First-principles data

Task: estimate the hybrid DFT (HSE06) result for Al3Co2Cu [No. 139].
Answer: volume 11.7 Å³ per atom

As measured, unstrained InTaO4 (P2/c) has a volume of 11.98 Å³/atom (diffraction).
Q: What does DFT-PBEsol give for InTaO4 (indium tantalate) [No. 63] (under biaxial strain of -2.4% in the (001) plane)?
A: The volume is 14.4 Å³ per atom.

Q: What does DFT (LDA) give for S2Se4SnTa2 [No. 156]?
A: The density of states within about 0.2 eV of the Fermi level is 0.561 states/eV per atom.

Task: estimate the PBE0+SOC result for C4H4TlI3N2 [No. 2] (uniaxial strain ε = +0.75% along [010]).
Answer: calculated band gap 3.40 eV

Task: estimate the r2SCAN+D3(BJ) result for Hf2S5SeSn [No. 156].
Answer: volume 22.9 Å³ per atom

Q: What does PBEsol+D3 give for AsCu3Te4 [No. 31] (under biaxial strain of -1.5% in the (001) plane)?
A: The calculated band gap is 0.00 eV.

Task: estimate the DFT (r2SCAN) result for AgBi [No. 194].
Answer: volume 25.6 Å³ per atom

Task: estimate the DFT (LDA) result for InPd3 [No. 221] (uniaxial strain ε = -0.8% along [111]).
Answer: density of states within about 0.2 eV of the Fermi level 0.849 states/eV per atom and mean Fermi velocity 3.429 10⁵ m/s

Q: What does vdW-DF2 give for KCuH3 [I4/mmm] (on the lattice of KAuH3)?
A: The bulk modulus is 9 GPa.

Q: What does DFT (r2SCAN) give for CuIn5Ni2 [No. 44] (pressurized to 4 GPa)?
A: The lattice constant a is 3.025 Å, the lattice constant b is 4.209 Å, the lattice constant c is 23.40 Å, the density is 8.415 g/cm³, the mean distance to the nearest neighbour is 2.676 Å and the shortest distance from In to its first shell of neighbours is 2.594 Å.

Q: What does hybrid DFT (HSE06) give for Mo4N4Nb [No. 87] (remark: doubtful: it includes the strain energy of another functional's geometry)?
A: The formation energy is -0.40 eV per atom.

Task: estimate the DFT (r2SCAN) result for Al3Ni2U [No. 191] (remark: not the ground state).
Answer: volume 15.6 Å³ per atom

Task: estimate the DFT (r2SCAN) result for CoNi12Sn3 [No. 123].
Answer: volume 12.1 Å³ per atom

In the lab, unstrained AuTi (Pm-3m) shows a volume of 17.23 Å³/atom (diffraction).
Task: estimate the SCAN result for B11 AuTi [No. 129] (uniaxial strain ε = +1.6% along [001]).
Answer: volume 16.6 Å³ per atom

Task: estimate the DFT-PBEsol result for AgSbS2 [Pnma] (at 3 GPa).
Answer: hole mass (harmonic mean over directions) 1.029 m_e and median energy of the optical transitions 3.143 eV

Q: What does hybrid DFT (HSE06) give for Cu2LuO2ScSe2 [No. 99] (pressurized to 20 GPa)?
A: The change in volume is -14.48 %.

Q: What does DFT-PBEsol give for AlC4Cs2InO12 [No. 2]?
A: The calculated smallest direct gap is 3.769 eV.

Q: What does MACE-MPA-0 (machine-learned potential) give for Ba2FeNbO6 (barium iron niobate) [No. 123] (relaxed from P4/mmm)?
A: The bulk modulus is 138 GPa.

Q: What does BLYP give for GeO6Sr2V [No. 225] ([001]–[110] shear strain: +2.25%) (remark: doubtful: the cells may differ in a second way, such as a distortion that only some of them made, so their differences needn't come from the stated change)?
A: The calculated band gap is 0.00 eV.

Task: estimate the DFT-PBEsol result for Fe7Mn [No. 139] ([100]–[001] shear strain: +3.6%).
Answer: magnetic moment 1.96 μB per atom

Q: What does HSEsol give for Y6Co4AgAu [I4/mmm] (remark: doubtful)?
A: The volume is 20.7 Å³ per atom.

Task: estimate the rev-vdW-DF2 result for ReS2Se4Ta2 [No. 156].
Answer: volume 21.3 Å³ per atom

Q: What does MACE-MPA-0 (machine-learned potential) give for MnZn [No. 123]?
A: The shear modulus (Hill average) is 56.58 GPa, the Young's modulus (Hill average) is 143.6 GPa, the elastic constant C11 is 177.3 GPa, the elastic constant C12 is 42.78 GPa, the elastic constant C13 is 91.58 GPa and the elastic constant C33 is 126.2 GPa.

Q: What does RPA@PBEsol give for Co3CuInSb [No. 156] (remark: doubtful: it includes the strain energy of another functional's geometry)?
A: The formation energy is 0.14 eV per atom.

When IrNb (CuAu type, P4/mmm) is measured, the bulk modulus is 301 GPa.
Q: What does DFT-PBEsol give for IrNb [No. 62]?
A: The bulk modulus is 269 GPa.

Q: What does LAK give for Pt3SSe2Te3 [No. 156]?
A: The calculated band gap is 0.00 eV.

Task: estimate the DFT (r2SCAN) result for Ag2CuO4Si [No. 82].
Answer: density 5.985 g/cm³, mean distance to the nearest neighbour 1.856 Å, lattice constant a 4.888 Å, lattice constant c 8.623 Å and mean distance from the Cu site to its 4 nearest neighbours 1.970 Å

Task: estimate the DFT (r2SCAN) result for Mg2O6PbZr [No. 146] (under biaxial strain of +3% in the (0001) plane).
Answer: calculated smallest direct gap 2.492 eV

Task: estimate the DD-r2SCANH result for CH7Ga3O [No. 2].
Answer: calculated smallest direct gap 5.003 eV

Task: estimate the DFT (r2SCAN) result for La4N4NiPd [No. 65].
Answer: formation energy -1.35 eV per atom

In experiments on unstrained MoP (P-6m2), the highest zone-centre phonon is 409 cm⁻¹ (single crystal, Raman at room temperature).
Task: estimate the DFT (r2SCAN) result for MoP (molybdenum phosphide) [No. 194] (under biaxial strain of -1% in the (0001) plane) (remark: without LO-TO splitting).
Answer: highest zone-center phonon 465 cm⁻¹

Task: estimate the hybrid DFT (HSE06) result for CoIrSi2V2 [No. 115] (uniaxial strain ε = -1% along [110]).
Answer: lattice constant a 3.879 Å, lattice constant c 11.20 Å, density 8.070 g/cm³, mean distance to the nearest neighbour 2.372 Å, shortest distance from Co to its first shell of neighbours 2.332 Å and longest distance from Co to its first shell of neighbours 2.352 Å